r2SCAN meta-GGA gives InSb2S4Cl (C2/m) a lattice constant a of 20.286 Å, a lattice constant b of 3.861 Å, a lattice constant c of 11.786 Å and a cell angle β of 119.03 degrees. Experimentally, it has a = 19.877, b = 3.852, c = 11.484 Å (293 K, X-ray diffraction, on the paper's own axes).
vdW-DF-cx gives Rb(H₂SeO₃)(HSeO₃) (P2₁2₁2₁, no. 19) a lattice constant a of 5.932 Å, a lattice constant b of 6.212 Å and a lattice constant c of 17.814 Å. In the lab, it shows a = 5.919, b = 6.252, c = 17.951 Å (diffraction, on the paper's own axes).
DFT (PBEsol) predicts that RbSc(SeO3)2 (P63mc) has a lattice constant a of 5.616 Å and a lattice constant c of 12.132 Å. In the lab, RbSc(SeO3)2 (P63mc) shows a = 5.593, c = 12.233 Å (298 K, diffraction).
r2SCAN meta-GGA gives Na2SiO3 (Cmc21) a lattice constant a of 10.502 Å, a lattice constant b of 6.057 Å and a lattice constant c of 4.782 Å. Experimentally, Na2SiO3 (Cmc21) has a = 10.43, b = 6.02, c = 4.81 Å (diffraction, on the paper's own axes).